First-principles data

A (110) slab of CoCuAl2 intermetallic [No. 123] (8.1 Å thick) was studied in DFT (LDA) (remark: doubtful), where its E_vac − E_F equals 5.0 eV.
A (010) slab of tungsten titanium oxide (WTiO4) [No. 65] (10.4 Å thick) was studied in DFT-PBE, where its E_vac − E_F equals 4.6 eV.
In2BP2As (100) [No. 119] (5.7 Å thick) was studied in DFT-PBEsol, where its E_vac − E_F equals 4.8 eV.
A free-standing 2D crystal of tetragonal FeTe (3-layer) was studied in PBE+D3(BJ), where its E_vac − E_F equals 4.3 eV. In the lab, FeTe (P4/nmm) shows a work function of 4.43 eV (film, 10 layers, (001) face, UPS).